First-principles data

r²SCAN+U gives CaFe8In4V2O24 in C2/m a magnetic moment per atom of 0.0 μB/atom.
r2SCAN gives a (1 1 1) slab of Mg4CoNi in F-43m a surface energy γ of 1.1 J/m^2.
r2SCAN gives a (1 0 1) slab of NiTi3N4 in P2_1/m an electron work function of 3.9 eV.
r2SCAN predicts that Sn5C in P-3m1 has an E_form of 0.1 eV/atom.
r2SCAN gives the (012) surface of Cr2AsP in Pmmn a surface energy γ of 1.3 J/m^2.
derived from AFQMC on cohesion (with the RPA's size correction) predicts that MoAgAsS in R3m has a correlation component E_coh^corr of the cohesive energy of 3.58 eV/atom.
r²SCAN+rVV10 predicts that the (110) surface of MgSb2S4 in Pbam has an ionisation energy of 5.8 eV.
r2SCAN predicts that UNb3 in P4/nmm has a calculated electronic band gap of 0.0 eV.
r2SCAN gives CuNbO4 in P2_1/m a magnetic moment per atom of 0.0 μB/atom.
r²SCAN+rVV10 predicts that ScSb3S6 in Pnma has a volume of 24 Å³/atom.
HSE06 predicts that InAlO3 in P63/mmc has a calculated electronic band gap of 4.1 eV.
r2SCAN gives a (0 1 0) slab of TlCu3Ti2S5 in Cmcm a surface energy γ of 0.5 J/m^2.
r2SCAN gives Ba2Ag(PO4)2 in C2/m a bulk modulus B_0 of 62 GPa.
Experiment gives NbMnGe (P-62m) a volume of 14.94 Å³/atom (diffraction). r2SCAN gives NbMnGe in P-62m a volume of 15 Å³/atom.
HSE06 gives Th2GaP in Cmcm a calculated electronic band gap of 0.0 eV.
Experimentally, FeO (wüstite, rock-salt, Fm-3m) has a density of 5.5 g/cm³. r²SCAN+U gives iron monoxide (FeO) in Ama2 a mass density of 5.04 g/cm^3 and an energy above the convex hull of competing phases of 45 meV/atom.